Simulation summary

compound  space group  system  theory  remark  result  experiment
Zr3ScY2N6  C2/m, #12  -  PET-OMat-S (machine-learned potential)  -  lowest zone-center optical phonon frequency (negative if imaginary) 156.3 1/cm  -
Cu3Si  Pm-3m  -  PET-MAD-S 1.6 (machine-learned potential)  -  formation enthalpy 0.0 eV/atom  Cu3Si (phase not stated): formation enthalpy = -13.6 kJ/mol, or -0.0352 eV/atom
InPdCa2  P4/mmm, #123  -  r2SCAN+SOC  -  mean atomic volume 25 Å³ per atom  -
AuPtCu7  Imm2, #44  -  PET-OMAD-S (machine-learned potential)  -  mean atomic volume 12 Å³ per atom  -
Y2ScIn3Se6  C2/m  Cd substituting for In (site 2 of 2), 1 in 12  r2SCAN+rVV10  -  substitution energy E_sub 0.7 eV  -
Ta5VSn2  P-4m2  Sb substituting for Sn, 1 in 8  r2SCAN  -  N(E) within ~0.4 eV of EF 0.967 states/eV per atom  -
FePd3  R-3m  (11-20) surface, 4.1 Å film  r2SCAN  -  net spin moment 1.1 Bohr magnetons per atom  -
CuPt5  Cmmm, #65  V_Pt× (site 1 of 3), supercell size: 36 atoms, chemical potential limit: Pt-rich  MACE-MPA-0 (machine-learned potential)  -  formation enthalpy 1.3 eV  -
CoZnTe2O6  P21/c, #14  -  PBE0  -  Voigt–Reuss–Hill shear modulus 49.35 GPa; Hill-averaged Young's modulus 124.5 GPa; maximum zone-centre vibrational frequency of the computational cell 733.7 1/cm; highest spin moment of any atom 2.701 μB; energy relative to the composition-weighted average of CoTeO3 and ZnTeO3 in their Pnma forms 0.012 meV/atom; Poisson's ratio from the Hill-averaged bulk and shear moduli 0.261  -
Cd2HgSe3  R3  Mg substituting for Cd (site 2 of 2), 1 in 8  DD-PBE0+SOC  -  calculated largest energy gap near the Fermi level 0.769 eV; calculated E_LUMO − E_HOMO 0.769 eV  -
Hg3CdS2TeSe  Amm2, #38  -  r2SCAN  -  calculated energy band gap 0.0 eV  -
AgPd2Te4  Fd-3m, #227  Na_Ag, 1 of 8 replaced  r2SCAN+SOC  -  N(E) within ~0.4 eV of EF 0.573 states/eV per atom  -
Cu4SnSiTe6  Cm  -  HSE06  doubtful: it includes the strain energy of another functional's geometry  formation enthalpy -0.2 eV/atom  -
BiPtS  P213, #198  (001) surface, d_slab = 6.3 Å  LDA  doubtful: it includes the strain energy of another functional's geometry  γ_surf 0.7 J m-2  -
RuAgCsBr6  P312, #149  -  PBEsol+DMFT  -  calculated energy band gap 0.0 eV  -
NbNi2Si2  I4/mmm  -  HISS  -  N(E) within ~0.4 eV of EF 0.290 states/eV per atom  -
SnCuAu2  R3m, #160  -  HSE06  -  N(E) within ~0.4 eV of EF 0.272 states/eV per atom; Voigt–Reuss–Hill shear modulus 9.73 GPa; Hill-averaged Young's modulus 28.17 GPa; C11 120.5 GPa; C12 86.35 GPa; C13 67.50 GPa  -
Cr2WTa  P4/mmm, #123  -  PBEsol  -  B0 271 GPa  -
Pt2NiCo  P-1, #2  -  EAM (force field)  -  mean atomic volume 13 Å³ per atom  -
ZnCN2  R-3m, #166  -  r2SCAN  -  mean atomic volume 11 Å³ per atom  ZnCN2 (I-42d): volume = 13.16 Å³/atom (293 K, diffraction)
CdPb2S3  Immm, #71  (001) surface, d_slab = 12.1 Å  PBEsol  -  γ_surf 0.4 J m-2  -
In4P3As  -  slab cut parallel to the (11-20) plane, ≈10-Å-thick layer, film plane {110} in the underlying cubic frame  HSEsol  -  EA 4.0 eV  -
LiNbO3-type TiMgO3  -  (11-20) surface, d_slab = 5.1 Å  LDA+U  -  EA 3.3 eV  -
MoSi2-type PdTi2  I4/mmm, #139  Cd_Ti, 1 of 18 replaced  HSE06  doubtful: it includes the strain energy of another functional's geometry  substitution energy E_sub 1.1 eV  -
florenskyite (FeTiP)  -  (001) surface, d_slab = 10.1 Å  PBEsol  -  vacuum work function 3.8 eV  -
HfSc2MgO6  R3, #146  Nb_Hf, 1 of 4 replaced  PBEsol  doubtful: two programs disagree under PBEsol  highest spin moment of any atom 0.520 μB  -
RhMnBaP2  I-4m2, #119  (100) surface, d_slab = 5.9 Å  PBEsol+DMFT  -  calculated energy band gap 0.0 eV  -
Pt2TaS2Se4  Cm, #8  V_S× (next to 2 Pt and 1 Ta), pure-element reservoirs, 27-atom supercell  r2SCAN  doubtful: it includes the strain energy of another functional's geometry  formation enthalpy 1.8 eV  -
Cr3Sr2As2O2  C2, #5  Te_As, 1 of 8 replaced  r2SCAN  -  N(E) within ~0.4 eV of EF 0.328 states/eV per atom; spin polarization near the Fermi level 24.83 %; net spin magnetisation per cell 13.3 μB; highest spin moment of any atom 3.379 μB  -
CuAg9  P4/m, #83  (101) surface, d_slab = 13.5 Å  rev-vdW-DF2  -  vacuum work function 4.4 eV  -
MoCuO4-III  P-1, #2  H_O (next to 1 Cu and 2 Mo), 6.25% H substitution  r2SCAN  not the ground state  net spin magnetisation per cell 3 μB; highest spin moment of any atom 0.613 μB  -
Cu2Sc2Ba3O5S2  I4/mmm, #139  Sc_Cu×, 28-atom simulation cell  r2SCAN  doubtful: the moment doesn't fit the electron count, so bands are partly filled on this k-mesh  net spin magnetisation per cell 0.625 μB; highest spin moment of any atom 0.329 μB  -